## CsIrTe2 (R-3m, rhombohedral)
HSE results
calculated minimum direct energy gap: 1.603 eV

## Ga3AlP3N (Amm2)
HSE results
calculated minimum direct energy gap: 0.235 eV

## Sr2Sc2O2S3 (C2/m, monoclinic)
GGA-PBEsol results
calculated minimum direct energy gap: 2.044 eV

## Cd2HgZnS4 (Pmm2, orthorhombic)
HSE results
calculated minimum direct energy gap: 1.734 eV

## Ga5P3AsSb (R3m, rhombohedral)
r²SCAN0 results
calculated minimum direct energy gap: 1.409 eV

## BaAl2S4 (Ama2, orthorhombic)
HSE results
calculated minimum direct energy gap: 4.541 eV
experiment: BaAl2S4 (cubic, Pa-3): band gap = 4.1 eV

## Ca4PbO5 (I4, tetragonal), at the lattice parameters of Sr4PbO5
RS-DDH results
calculated minimum direct energy gap: 4.700 eV

## Sr3PbO4 (Amm2), +4.5% biaxial strain in the (100) plane
LDA results
calculated minimum direct energy gap: 2.029 eV

## CaZrF6 (Cmme)
GGA-PBEsol results
calculated minimum direct energy gap: 6.448 eV

## SrZrO3 (Imma, orthorhombic)
DD-RSH-CAM results
calculated minimum direct energy gap: 6.452 eV

## BeCdSSe (P3m1, trigonal)
r²SCAN results
calculated minimum direct energy gap: 1.562 eV

## SrTiP2O8 (C2/m, monoclinic)
PBEsol+U results
calculated minimum direct energy gap: 3.219 eV

## Na2LaTlI6 (R3, rhombohedral)
r²SCAN results
calculated minimum direct energy gap: 3.184 eV

## β-PtO2 (Pnnm)
DD-r²SCANH results
calculated minimum direct energy gap: 1.336 eV

## AlN (Fm-3m), +1.2% biaxial strain in the (001) plane
HSE results
calculated minimum direct energy gap: 7.003 eV
experiment: AlN (F-43m): smallest direct gap = 5.93 eV (film, spectroscopic ellipsometry)

## SrZn2F6 (P-31m, trigonal)
r²SCAN+D3(BJ)-ATM results
calculated minimum direct energy gap: 5.600 eV